r²SCAN run on Ga4BNP4 (Cm) finished: hole mass (harmonic mean over directions) = 0.252 m_e
r²SCAN run on Al2Ga4InAs7 (R3m), V_{Ga}^0 (site 3 of 4), 42-atom cell, from the pure elements (remark: doubtful) finished: formation energy = 3.8 eV
r²SCAN run on copper germanium telluride, (010)-oriented slab, about 13 Å thick finished: work function = 4.7 eV
mBEEF run on SnMoSe4 (Cm), sheet, 2 layers finished: density of states within about 0.2 eV of the Fermi level = 0.363 states/eV per atom
optB88-vdW run on Rb3KNa2Bi2 (P3m1, no. 156), neutral potassium on the rubidium site (next to 4 Bi, 3 Na and 4 Rb), supercell of 32 atoms finished: calculated gap between filled and empty levels = 0.000 eV
MACE-MPA-0 (machine-learned potential) run on Mo2CrCN2 (P-6m2), S_{N}, 1 in 8 finished: substitution energy = 1.0 eV
HSE run on Bi3TaLi12O16 (R3m) (remark: doubtful) finished: hole mass (harmonic mean over directions) = 1.897 m_e
r²SCAN run on GaPd5Mg (P4/mmm), Mg_{Pd}^0 (12-fold site), 28-atom cell finished: density of states within about 0.4 eV of the Fermi level = 0.408 states/eV per atom
GGA-PBEsol run on RhSrGe2Si (I4mm), V_{Si}^0, 45-atom cell finished: density of states within about 0.4 eV of the Fermi level = 0.383 states/eV per atom
HISS run on Mn2LaBSi2 (P4/mmm), Al_{Si}, 1 in 8 finished: density of states within about 0.4 eV of the Fermi level = 0.153 states/eV per atom, spin polarisation near the Fermi level = 28.86 %, net spin moment of the cell = 8.496 μB, largest spin moment on one atom = 1.515 μB
PET-OMat-S (machine-learned potential) run on copper mercury iodide (P-42m), Al_{Hg}, 1 in 4 finished: substitution energy = -0.3 eV
r²SCAN run on half-Heusler NiYbSb (remark: 4f moments left out) finished: density of states within about 0.4 eV of the Fermi level = 0.917 states/eV per atom, largest spin moment on one atom = 0.000 μB
LDA (VWN) run on B2 RuTi finished: density of states within about 0.4 eV of the Fermi level = 0.313 states/eV per atom
optB88-vdW run on Pt3Fe3V2 (C222) (remark: doubtful) finished: net magnetic moment = 0.6 μB per atom
HSE run on Ga3N2P (10-10) (P31m), 10.2 Å film finished: ionization potential = 6.1 eV
HSE run on CdZn3O4 (Pm), Mg substituting for Zn (site 2 of 3), 1 in 12 finished: calculated widest gap near the Fermi level = 2.047 eV, calculated gap between filled and empty levels = 2.047 eV [observed: CdZn3O4 (alloy, P63mc): band gap 2.46 eV (film, near-band-edge luminescence)]